First-principles data

Y3Si6N11 in P4bm, +1.5% (001) biaxial strain | r2SCAN meta-GGA | strain normal to the (001) plane -0.525 %
strontiofluorite (strontium fluoride) | PET-OMat-S (machine-learned potential) | volume 17 Å³ per atom [experiment: volume 15.54 Å³/atom (diffraction)]
SnHfSe2Te2, 2D sheet, biaxially strained in plane by +1.2% | DFT (PBE) | mean distance to the nearest neighbour 2.780 Å | height between the outermost atoms 3.678 Å | shortest distance from Te to its first shell of neighbours 2.909 Å | longest distance from Te to its first shell of neighbours 3.026 Å
BiAlRh4Zr2 in R-3m | DFT (PBEsol) | volume 17 Å³ per atom
VMoTe4 in P-6m2 | rev-vdW-DF2 | calculated band gap 0.0 eV
L10 PdPt | revTPSS | density of states within about 0.2 eV of the Fermi level 1.751 states/eV per atom
bismuth(III) oxide in P-3m1 | DFT (PBE) | volume 16 Å³ per atom [experiment: Bi2O3 (P-421c): volume 16.88 Å³/atom (diffraction)]
Ti5W3 in Im-3m | EAM (force field) | bulk modulus 198 GPa